Computed values

Within r²SCAN, LiScSTe (space group P3m1) is found to have an atomic volume of 24.0 Å³ per atom.
Ga5AlP3Sb3 (space group P3m1) was studied in r2SCAN+D3(BJ), where its atomic volume equals 24.1 Å³ per atom.
Within HSE12s, Zn2Si (space group Fm-3m) is found to have an atomic volume of 17.4 Å³ per atom.
CaLaIrCu (space group Amm2) was studied in HSE, where its atomic volume equals 23.8 Å³ per atom.
MoCl3 (space group R-3c) was studied in HSE (remark: not the ground state), where its atomic volume equals 22.9 Å³ per atom. In the lab, MoCl3 (C2/c) shows a volume of 22.32 Å³/atom (diffraction).
Within r²SCAN, Ti4PAsBiSb (space group P2/m) (+1.5% biaxial strain in the (001) plane) is found to have an atomic volume of 19.5 Å³ per atom.
Within PET-OMat-S (machine-learned potential), MoRh3Zn2 (space group P4/mmm) is found to have an atomic volume of 14.1 Å³ per atom.
Within PET-OMat-S (machine-learned potential), InGaZnO4 (space group Imma) is found to have an atomic volume of 12.0 Å³ per atom.
Within r2SCAN50, K2SnWO6 (space group Fm-3m) is found to have an atomic volume of 12.2 Å³ per atom.
Within GGA-PBEsol, Y2RuNi3 (space group R-3m) is found to have an atomic volume of 15.3 Å³ per atom.
Within GGA-PBEsol, Cu2FeSiSe4 (space group Fmm2) is found to have an atomic volume of 20.3 Å³ per atom.
Si6CSn2Ge3 (space group C2) (+0.8% biaxial strain in the (001) plane) was studied in SevenNet-0 (machine-learned potential), where its atomic volume equals 21.0 Å³ per atom.
Within GFN1-xTB (tight binding), B2PAs (space group Pmc2_1) (+2.4% biaxial strain in the (001) plane) is found to have an atomic volume of 13.1 Å³ per atom.
Within HISS, Ir5Co (space group P4/mmm) is found to have an atomic volume of 13.8 Å³ per atom.
Within LDA, LiYPdSi (space group F-43m) is found to have an atomic volume of 15.8 Å³ per atom.
CaZn2WO6 (space group R3) was studied in vdW-DF2, where its atomic volume equals 12.9 Å³ per atom.
Within SOGGA11, SrZn2P2 (space group I4/mmm) is found to have an atomic volume of 21.3 Å³ per atom.
Within rev-vdW-DF2, FeNiP (space group P4/nmm) is found to have an atomic volume of 11.3 Å³ per atom.
Within PET-OMAD-S (machine-learned potential), stannite Cu2ZnSiTe4 (-0.75% uniaxial strain along [110]) is found to have an atomic volume of 26.1 Å³ per atom.
Fr2K3Cl5 (space group C2/m) was studied in PET-MAD-S 1.6 (machine-learned potential), where its atomic volume equals 37.7 Å³ per atom.
V6CuNi (space group Pm-3) was studied in LDA, where its atomic volume equals 12.0 Å³ per atom.
Within HSE, CsAsS2 (space group R-3m) is found to have an atomic volume of 25.6 Å³ per atom.
ZrNbSe2Te2 (space group P2/m) was studied in rev-vdW-DF2, where its atomic volume equals 26.5 Å³ per atom.
Ba2TiMnSe6 (space group P-3m1) was studied in HSE (remark: not the ground state), where its atomic volume equals 26.1 Å³ per atom.